Computed values

According to r2SCAN, Ca3InN (space group Pm-3m) has a cell volume per atom of 23.9 Å³/atom.
At the LDA level, BaPbGe2O6 (space group Fm-3m) shows a cell volume per atom of 11.4 Å³/atom.
According to r2SCAN, TaNi₆Sn (space group P4/mmm) has a cell volume per atom of 12.3 Å³/atom.
According to r2SCAN+SOC, antiperovskite Mg₃NAs has a cell volume per atom of 14.9 Å³/atom.
At the LDA level, BaLaMg₂ (space group P4/mmm) shows a cell volume per atom of 32.5 Å³/atom.
Experiment gives SrIn2O4 (Pnma) a volume of 13.10 Å³/atom (diffraction). According to MACE-MPA-0 (machine-learned potential), SrIn₂O₄ (space group P2₁/m) has a cell volume per atom of 15.2 Å³/atom.
When unstrained Mg2SiO4 (Fd-3m) is measured, the volume is 9.36 Å³/atom (diffraction). According to AM05, spinel Mg₂SiO₄ (biaxial ε_∥ = -3.6%, (001) plane) has a cell volume per atom of 9.0 Å³/atom.
According to rVV10, Hf₃SSe₅ (space group R3) has a cell volume per atom of 25.3 Å³/atom.
At the MACE-MPA-0 (machine-learned potential) level, ilmenite-type ZnGeO3 (space group R-3) shows a cell volume per atom of 10.3 Å³/atom.
At the rev-vdW-DF2 level, SbBPAs (space group Pmm2) shows a cell volume per atom of 21.7 Å³/atom.
At the MACE-MPA-0 (machine-learned potential) level, ScPtPdIn (space group F-43m) (biaxial ε_∥ = -1.2%, (111) plane) shows a cell volume per atom of 17.6 Å³/atom.
Measurements on Pb (Fm-3m) find a volume of 30.32 Å³/atom (diffraction). According to r2SCAN+rVV10, fcc Pb has a cell volume per atom of 30.7 Å³/atom.
Experimentally, BeO (P63mc) has a volume of 6.90 Å³/atom (diffraction). According to HSE06, B1 BeO has a cell volume per atom of 5.9 Å³/atom.
At the MACE-MPA-0 (machine-learned potential) level, Au2CuAgIn8 (space group I4/mmm) shows a cell volume per atom of 24.3 Å³/atom.
At the SevenNet-l3i5 (machine-learned potential) level, SrMgAsO₄F (space group C2/c) shows a cell volume per atom of 13.6 Å³/atom.
At the r2SCAN level, Ba4H4At3I (space group I4mm) shows a cell volume per atom of 30.6 Å³/atom.